ordered In0.5Ga0.5S, sheet by r²SCAN => enthalpy of formation -0.73 eV atom⁻¹
full-Heusler NbFe2Al (space group Fm-3m) by MACE-MPA-0+D3(BJ) (machine-learned potential) => enthalpy of formation -0.42 eV atom⁻¹
trigonal Al6AsP2Sb3 (space group P31m) by DFT-LDA (remark: doubtful: it includes the strain energy of another functional's geometry) => enthalpy of formation -0.28 eV atom⁻¹
monoclinic Y2Al3InN6 (space group C2/m) by vdW-DF-C09 (remark: doubtful: it includes the strain energy of another functional's geometry) => enthalpy of formation -1.40 eV atom⁻¹
rhombohedral ScAl2InO6 (space group R3) by DFT-LDA (remark: doubtful: it includes the strain energy of another functional's geometry) => enthalpy of formation -3.07 eV atom⁻¹
monoclinic Cd2Bi2O4BrCl (space group Pm) by PBE+D3 => enthalpy of formation -1.22 eV atom⁻¹
monoclinic MgGeO3 (space group C2/m) by GGA-PBEsol => enthalpy of formation -2.16 eV atom⁻¹ [measured: MgGeO3 (phase not stated): formation enthalpy -1208.3 kJ/mol (298 K)]
monoclinic Cd2Hg3Se2Te3 (space group Cm) by r²SCAN => enthalpy of formation -0.38 eV atom⁻¹
Na3LiH4 (space group Pm-3m) by GGA-PBEsol => enthalpy of formation -0.23 eV atom⁻¹
hexagonal TiCoGe (space group P-62m) by PET-OMat-S (machine-learned potential) => enthalpy of formation -0.60 eV atom⁻¹
trigonal KMgNiO6I (space group P312) by GGA-PBEsol => enthalpy of formation -1.27 eV atom⁻¹
cubic ordered InSb0.25P0.75 (space group P-43m) by PBEsol+D3(BJ)-ATM => enthalpy of formation -0.08 eV atom⁻¹
D022-TiGa3 by PET-OMat-S (machine-learned potential) => enthalpy of formation -0.36 eV atom⁻¹
monoclinic WReS4 (space group Cm) by MACE-MPA-0 (machine-learned potential) (remark: doubtful: it includes the strain energy of another functional's geometry) => enthalpy of formation -0.58 eV atom⁻¹
orthorhombic CsK3Ag4Ti2Te8 (space group Amm2) by PET-OMat-S+D3(BJ) (machine-learned potential) => enthalpy of formation -0.66 eV atom⁻¹
Pt4Bi3Sb5 (space group R3) by PET-OMat-S (machine-learned potential) => enthalpy of formation -0.35 eV atom⁻¹
tetragonal RuCuAl4 (space group P4/mmm) by PET-OMAD-S (machine-learned potential) => enthalpy of formation -0.21 eV atom⁻¹
orthorhombic Zn2SiO4 (space group Pbam) by GGA-PBEsol => enthalpy of formation -1.98 eV atom⁻¹ [measured: Zn2SiO4 (R-3): formation enthalpy -1643.1 kJ/mol (298 K)]
Mo3FeCo2B3 (space group Amm2) by MACE-MPA-0 (machine-learned potential) => enthalpy of formation -0.38 eV atom⁻¹
In2GaAl2As5 (space group Cm) by MACE-MPA-0+D3(BJ) (machine-learned potential) => enthalpy of formation -0.29 eV atom⁻¹
orthorhombic NaLi5CdCl8 (space group Immm) by PBE+D3(BJ) (remark: doubtful: it includes the strain energy of another functional's geometry) => enthalpy of formation -1.79 eV atom⁻¹
NaSbSSe (space group R3m) by r²SCAN (remark: doubtful: it includes the strain energy of another functional's geometry) => enthalpy of formation -0.74 eV atom⁻¹
trigonal InGaNAs (space group P3m1) by RPBE+D3 (remark: doubtful: it includes the strain energy of another functional's geometry) => enthalpy of formation -0.03 eV atom⁻¹
β-HGaO2 (space group Pmn2_1) by GGA-PBE => enthalpy of formation -1.53 eV atom⁻¹ [measured: HGaO2 (Pnma): formation enthalpy -705.1 kJ/mol (powder, from solubility measurements and heat-capacity entropy)]